DFT results

Compound	Space group	Case	expt.	Theory	Remark	Result
CeZnGe	P6₃/mmc, No. 194	-	-	HSE06 hybrid DFT	-	calculated band gap 0.00 eV
La₂Ni₃ZnSb₄	P4̄m2, No. 115	-	-	SOGGA	-	volume 20.1 Å³ per atom
YbCl₂	Pnnm, No. 58	-	-	HSE06 hybrid DFT	-	elastic Debye temperature 183.8 K
Ti₇Mn₂	C2/m, No. 12	biaxially strained by -0.8% in the (001) plane	-	vdW-DF-C09	-	density of states within about 0.2 eV of the Fermi level 1.047 states/eV per atom
LiNb13O33	C2/m	-	-	r²SCAN+D3(BJ)	-	volume 14.0 Å³ per atom
epsilon-FeSi	-	under 12 GPa	FeSi (cubic B20, P213) at ambient pressure: highest zone-centre phonon 436 cm⁻¹ (Raman scattering)	r2SCAN meta-GGA	without LO-TO splitting	top optical phonon 522 cm⁻¹
CsLaPb₂O₆	P4/mmm, No. 123	-	-	GGA-PBEsol	-	volume 15.5 Å³ per atom
Mo4CrSi3	I4/mcm	-	-	MACE-MPA-0 (machine-learned potential)	without LO-TO splitting	top optical phonon 378 cm⁻¹